Computed values

crystal & space group & case & experiment & functional & remark & calculated E$_{g}$ [eV] \\
\hline
AgCuCdSiSe$_{4}$ & I$\bar{4}$ & - & - & r2SCAN+D3(BJ) & - & 0.72 \\
LaAu$_{4}$Sb & F$\bar{4}$3m & - & - & HSE06 & - & 0.00 \\
Pb$_{4}$CdSnSe$_{6}$ & P$\bar{3}$m1 & - & - & HSE06 & - & 0.63 \\
LaYSc$_{2}$Au$_{4}$Al$_{4}$ & C2/m & - & - & vdW-DF2 & - & 0.00 \\
Rb$_{2}$Zn$_{2}$OSe$_{2}$ & C2/m & -2% uniaxial strain parallel to [100] & - & DD-r2SCANH & - & 4.01 \\
NaAg3TiS4 & P-43m & - & - & MVS & - & 1.85 \\
AgCuGa$_{2}$O$_{4}$ & P$\bar{6}$m2 & (0001)-plane biaxial strain: -1.2% & - & HSE06 & - & 1.72 \\
alpha-quartz SiO2 & P3221 & - & band gap = 9.0 eV (quartz, approximate) & DD-PBE0 & - & 10.17 \\
YRhInAl$_{4}$ & P4/mmm & - & - & AM05 & - & 0.00 \\
IrCo$_{2}$GeSi$_{2}$ & P4mm & - & - & r2SCAN & - & 0.00 \\
CoB & P$\bar{6}$m2 & - & CoB (Pnma): band gap = 0 eV (a metal, no gap) & r2SCAN+SOC & - & 0.00 \\
Ruddlesden–Popper Cs2CdCl4 & I4/mmm & - & Cs2CdCl4 (Ruddlesden-Popper n=1, I4/mmm): optical gap = 4.91 eV (nanostructure, 11 nm, diffuse reflectance UV-vis) & TPSS & - & 3.48 \\
GaAl$_{4}$Sb$_{3}$As$_{2}$ & R3m & - & - & HSE06 & - & 0.60 \\
Sr$_{3}$OSe$_{2}$ & P$\bar{3}$m1 & lattice parameters set to Sr$_{3}$OS$_{2}$ values & - & HSE06 & - & 2.81 \\
BaRuRhP$_{2}$ & I$\bar{4}$m2 & - & - & rVV10 & - & 0.00 \\
In$_{5}$SnSb$_{3}$Te & P1 & -2.4% uniaxial strain parallel to [010] & - & HSEsol & doubtful: the gap is so narrow that the bands may be crossed or inverted & 0.14 \\